HSEsol gives an atomically thin sheet of Sn$_3$Ge$_5$S$_3$Se$_5$ a theoretical band-gap energy of 1.20 eV.

PBE+D3(BJ) predicts that trigonal W$_2$S$_3$Se (P-3m1) (+1.2% biaxial strain in the (0001) plane) has a cell volume per atom of 18.4 Å³ per atom.

PBE gives Li5Bi (R32) a unit cell dimension a of 5.247 Å, a c lattice constant of 14.96 Å, a crystal density of 3.404 g/cc and an avg. NN distance r$_{NN}$ of 2.953 Å.

r²SCAN gives hexagonal Ni$_4$GeSn (P-6m2) (at 5 GPa) a unit cell dimension a of 4.094 Å, a c lattice constant of 5.080 Å, a crystal density of 9.596 g/cc, an avg. NN distance r$_{NN}$ of 2.399 Å, a shortest Ni–neighbor distance in the first coordination shell of 2.364 Å and a largest Ni–ligand distance in the first coordination shell of 2.700 Å.

PBEsol+D3 predicts that monoclinic InGaAlAs$_3$ (Cm) has a theoretical E$_g$ (direct) of 0.671 eV.

PBE predicts that orthorhombic tantalum(V) oxide (Pmmn) (-1% biaxial strain in the (001) plane) has a largest Ta–ligand distance in the first coordination shell of 2.202 Å and a perpendicular strain ε$_⊥$ along the (001) normal of 0.624 %.

PBE predicts that orthorhombic Cd$_2$ZnF$_6$ (Immm) (remark: doubtful: it includes the strain energy of another functional's geometry) has a formation energy per atom of -2.14 eV per atom.

PET-OMAD-S (machine-learned potential) predicts that rhombohedral perovskite lanthanum aluminum oxide has a cell volume per atom of 11.0 Å³ per atom. As measured, it has a volume of 10.85 Å³/atom (diffraction).